First-principles data

## FeSi-type ruthenium monosilicide
PBEsol results
formation energy: -0.70 eV per atom
expt.: RuSi (phase not stated): formation enthalpy -0.347 eV/atom (298 K)

## hafnium germanate (No. 65)
HSEsol results
computed smallest direct gap: 3.098 eV

## Zr3S2Se4 (No. 12)
PBE results
computed smallest direct gap: 0.961 eV

## Fe3CoPt4 (No. 12)
PET-OMat-S (machine-learned potential) results
shear modulus (Hill average): 89.49 GPa
Young's modulus (Hill average): 231.8 GPa
Poisson's ratio (Hill average): 0.295
longitudinal speed of sound in a polycrystal: 4.521 km/s
transverse speed of sound in a polycrystal: 2.437 km/s
elastic Debye temperature: 337.1 K

## AlMoN2 (No. 164)
PBE results
remark: doubtful: it includes the strain energy of another functional's geometry
formation energy: -0.67 eV per atom

## YScIn2N4 (P2/m)
PET-OMat-S (machine-learned potential) results
lowest optical phonon at the zone centre (negative if imaginary): 101.9 cm⁻¹

## hafnium zirconate (No. 115), (001)-plane biaxial strain: +2%
SevenNet-0+D3(BJ) (machine-learned potential) results
volume: 11.6 Å³ per atom

## VCuBr2F (No. 10), external pressure of 5 GPa
PBEsol results
volume: 17.9 Å³ per atom

## TaNb3As2P2 (Cm)
r2SCAN+rVV10 results
volume: 16.7 Å³ per atom

## In3B4N7 (No. 8), external pressure of 2 GPa
LAK results
hole mass (harmonic mean over directions): 1.487 m_e

## ilmenite-type MgSnO3 (R-3), at 2.5 GPa
PBE+D3 results
volume: 11.6 Å³ per atom

## InSn2N (No. 194)
PBE results
lattice constant a: 3.332 Å
lattice constant c: 17.88 Å
density: 7.074 g/cm³
mean distance to the nearest neighbour: 2.660 Å

## VSn2PtS8, sheet, -1.6% biaxial strain in its plane
LDA results
mean distance to the nearest neighbour: 2.364 Å
height between the outermost atoms: 2.997 Å
shortest distance from Pt to its first shell of neighbours: 2.347 Å
longest distance from Pt to its first shell of neighbours: 2.360 Å

## HfSi4C5 (No. 160)
LDA results
computed band gap: 1.17 eV

## zirconium(III) nitride (No. 194), -1% uniaxial strain parallel to [0001]
r2SCAN results
volume: 12.0 Å³ per atom
expt.: unstrained ZrN (Fm-3m): volume 11.99 Å³/atom (diffraction)

## HfMo2Se5Te, sheet
r2SCAN results
work function: 5.07 eV

## Al3B2P2As3 (No. 160), (11-20)-plane biaxial strain: -3%
PBE results
volume: 17.9 Å³ per atom

## HfNbTi2O8 (Cmm2), +2% uniaxial strain along [100]
r2SCAN results
net magnetic moment: 0.08 μB per atom

## GaAlNAs (P3m1), -3% biaxial strain in the (0001) plane
r2SCAN results
strain normal to the (0001) plane: 1.456 %

## Pb2Si3C4Ge (No. 156)
rev-vdW-DF2 results
density of states within about 0.2 eV of the Fermi level: 0.155 states/eV per atom

## In2PAs (No. 8)
PET-OMat-S (machine-learned potential) results
volume: 28.0 Å³ per atom

## Ge2Si (P3m1), +0.75% uniaxial strain along [11-20]
PBEsol results
mean transverse strain: -0.155 %

## Hf2Cr3CN4 (R-3m)
SevenNet-l3i5 (machine-learned potential) results
elastic constant C44: 109.8 GPa
Poisson's ratio (Hill average): 0.345
longitudinal speed of sound in a polycrystal: 6.630 km/s
transverse speed of sound in a polycrystal: 3.227 km/s
elastic Debye temperature: 498.1 K

## GaAl2AsSb2 (No. 8)
LDA results
volume: 26.1 Å³ per atom

## ZnNi2O4 spinel, ferromagnetic configuration
PBE results
lattice constant a: 8.281 Å
density: 5.772 g/cm³
mean distance to the nearest neighbour: 1.968 Å

## niccolite (nickel monoarsenide)
PBE results
lattice constant a: 3.647 Å
lattice constant c: 5.047 Å
density: 7.632 g/cm³
mean distance to the nearest neighbour: 2.455 Å
shortest distance from Ni to its first shell of neighbours: 2.455 Å
longest distance from Ni to its first shell of neighbours: 2.523 Å
expt.: a = 3.638, c = 5.059 Å (NiAs type (B8)), density 7.784 g/cm³ (niccolite, 298 K)

## LaRuFe2O6 (R3)
r2SCAN results
net magnetic moment: 0.10 μB per atom

## Ga6AlSb7 (No. 44), external pressure of 3 GPa
r2SCAN results
volume: 27.6 Å³ per atom

## Hf3Nb5N8 (Fmm2), -3% biaxial strain in the (001) plane
MACE-MPA-0 (machine-learned potential) results
volume: 10.7 Å³ per atom

## CsKHCl (No. 99), -1.2% uniaxial strain parallel to [001]
PBEsol results
lowest optical phonon at the zone centre (negative if imaginary): 39.21 cm⁻¹
mean electronic relative permittivity: 2.655
long-wavelength refractive index (mean over directions): 1.629
birefringence (extraordinary less ordinary index): -0.035

## SnSi7C4Ge4 (No. 156)
rev-vdW-DF2 results
computed band gap: 0.00 eV

## YHf2Zr (No. 25), +3.6% strain along the [001] axis, no transverse cell relaxation
PW91 results
computed band gap: 0.00 eV